First-principles data

Ba1 N2 O2 Si2 [Cmc21] by HSE06 -> theoretical minimum direct band gap 4.48 eV
Bi1 Pt2 Y5 [I4/mcm] by r²SCAN -> cell volume per atom 26.2 Å3/atom
BaSrTe4 [I422] by PBEsol -> formation energy per atom -1.16 eV atom⁻¹
Bi2 F7 Rb1 [P-1] by PBE -> theoretical minimum direct band gap 4.40 eV
Co6 Nb7 [R-3m] by PBE -> mass density 8.94 g/cm^3, decomposition energy ΔEd (compound minus competing phases) -13 meV per atom, cohesive energy 6.28 eV atom⁻¹, electronic density of states at the Fermi level N(EF) 1.07 per eV per atom
Ba2 Ga1 O6 Ta1 [Fm-3m] by DD-r²SCANH with spin-orbit coupling -> theoretical VBM–CBM gap 6.28 eV
MnFe2O4 [P2/m] by r²SCAN+U -> cell volume per atom 11.1 Å3/atom [expt.: MnFe2O4 (Fd-3m): volume = 10.96 Å³/atom (diffraction)]
Al9 Li1 Sc2 [P4/mmm] by PBE -> magnetic moment 0.00 μ_B/atom